compound, space group, case, lab value, method, remark, result
ScN, Fm-3m, on the lattice of TbN, -, PBE, -, Hill-averaged shear modulus GH 50.29 GPa; E_VRH 116.2 GPa; C11 68.08 GPa; C12 50.12 GPa; C44 127.8 GPa
Pt3 S1 Se9 V2, "P3m1, #156", -, -, PBE+D3(BJ), -, N(E) within ~0.4 eV of EF 0.476 states/eV per atom; DOS spin polarization near EF 63.75 %; maximum spin magnetic moment on a single atom 1.454 μB
CsCl-type PtMn, -, -, -, PBEsol, not the ground state; doubtful, N(E) within ~0.2 eV of EF 0.689 states/eV per atom; Fermi velocity averaged over the Fermi surface 4.532 10⁵ m/s; DOS spin polarization near EF -49.28 %
F2 Hf1 N2 Sn1, "P-4m2, #115", -, -, SevenNet-l3i5 (machine-learned potential), -, V/N 12 Å³/atom
SrPbTi2O6, P4/mmm, -1% biaxial strain in the (001) plane, -, PBEsol, doubtful, conduction-band effective mass 0.61 m_0
Bi1 Fe1 O6 Sc2, "Cm, #8", +2% equibiaxial strain in (001), -, PBE, -, maximum spin magnetic moment on a single atom 4.297 μB
O8 Si1 Sn1 Ti2, "Pmmm, #47", -, -, PBE, -, conduction-band effective mass 0.80 m_0
Ba2ZrTiO6, P4/mmm, at 4 GPa, -, PW91, -, V/N 14 Å³/atom
Be1 In1 P1, "P4/nmm, #129", -, -, PET-OMat-S (machine-learned potential), -, wavenumber of the lowest-lying optical phonon at the Brillouin zone centre (negative if imaginary) -28.90 cm⁻¹
Cu1 K2 Sb1, "Cmcm, #63", +2% equibiaxial strain in (001), -, PBEsol, -, hole eff. mass (directional harmonic avg.) 1.334 m_0
Cu1 Pb2 Zr1, "P4/nmm, #129", +2.4% equibiaxial strain in (001), -, PBEsol, -, "N(E) within ~0.2 eV of EF 0.531 states/eV per atom; average in-plane normal stress (+ tensile, − compressive) 2.828 GPa"
TiMoN2, P3m1, -, -, r2SCAN, doubtful: it includes the strain energy of another functional's geometry, ΔEf -0.9 eV/atom
Ta2GaC MAX phase, P63/mmc, -, -, revTPSS, -, computed VBM–CBM gap 0.0 eV
Ta3BiN4O4, Cm, -, -, rSCAN, doubtful, conduction-band effective mass 2.16 m_0
Mo2S3Te, P-3m1, P3m1 order with 5% unlike pairs, -, MS2, doubtful: it includes the strain energy of another functional's geometry, energy relative to the P3m1 ordering with 20% unlike pairs 2.197 meV atom⁻¹
InGaSb2, P3m1, +3% shear strain between [11-20] and [1-100], -, PBEsol, -, wavenumber of the lowest-lying optical phonon at the Brillouin zone centre (negative if imaginary) 27.90 cm⁻¹
Co1 Hf1 P1 Zr1, "P2_1/m, #11", "under uniaxial strain of -2.25% in the [100] direction, other dimensions fixed", -, PBE, -, N(E) within ~0.2 eV of EF 0.822 states/eV per atom; elastic strain energy 7.978 meV atom⁻¹; longitudinal stress in uniaxial tension (+) or compression (−) -6.817 GPa
Si4 Ti3 W1, "Pmm2, #25", -, -, PBE, -, V/N 15 Å³/atom
Co2 Mn2 N1, "P4/mmm, #123", +1% equibiaxial strain in (110), -, PET-OMat-S (machine-learned potential), -, V/N 11 Å³/atom
15R-zinc sulfide, -, -, ZnS (phase not stated): band gap = 3.6 eV (300 K), HSE06, -, computed VBM–CBM gap 3.4 eV
Hf1 O5 W1, "I4mm, #107", 3 GPa, -, PBE, -, conduction-band effective mass 0.45 m_0
C3 Mo1 Si2, "P3m1, #156", -, -, r2SCAN, -, N(E) within ~0.4 eV of EF 0.320 states/eV per atom
CdIn, Pmmn, -4.5% biaxial strain in the (001) plane, -, PBEsol, -, longest center-to-vertex distance in the In coordination polyhedron 3.710 Å; strain component in the direction normal to (001) 9.447 %
yttrium tantalate (YTaO4), "Cmmm, #65", -, YTaO4 (P2/c): volume = 12.25 Å³/atom (diffraction), PBEsol, -, V/N 13 Å³/atom